DFT results

Calculations on rutile SnO2 [P42/mnm] with PBE yield a volume of 12.5 Å³ per atom. In the lab, it shows a volume of 11.97 Å³/atom (diffraction).
Calculations on the indium telluride InTe [P63/mmc] with PBE+D3(BJ) yield a volume of 35.4 Å³ per atom. As measured, InTe (Fm-3m) has a volume of 29.22 Å³/atom (diffraction).
Calculations on ordered Ga0.25Al0.75 [C2/m] ((001) in-plane biaxial strain of +3%) with PBE yield a volume of 17.6 Å³ per atom.
Calculations on In2TeO3 [Pma2] with rev-vdW-DF2 yield a volume of 21.4 Å³ per atom.
With LDA, we obtain for the lead tin titanium oxide Pb2SnTiO6 [P4mm] (3 GPa) a volume of 12.5 Å³ per atom.
Calculations on Pr2Co2SiS8 [Cmc21] with PBE yield a volume of 20.5 Å³ per atom.
Calculations on PtPdGeSi [Pmn21] (uniaxial strain ε = -1% along [001]) with PET-OMat-S (machine-learned potential) yield a volume of 15.9 Å³ per atom.
Calculations on AlSb2PTe5 [P3m1] with rev-vdW-DF2 yield a volume of 28.8 Å³ per atom.
Calculations on Hf2ZrTiS2Se6 [Cm] (-0.75% biaxial strain in the (100) plane) with r²SCAN+D3(BJ) yield a volume of 23.5 Å³ per atom.
With PET-MAD-S 1.6 (machine-learned potential), we obtain for the tantalum vanadium nitride TaVN2 [P-6m2] (6 GPa) a volume of 9.6 Å³ per atom.
With r2SCAN, we obtain for the vanadium chloride V2Cl [C222] a volume of 15.0 Å³ per atom.
With PBE, we obtain for the rhodium platinum telluride RhPt2Te6 [C2/m] a volume of 25.4 Å³ per atom.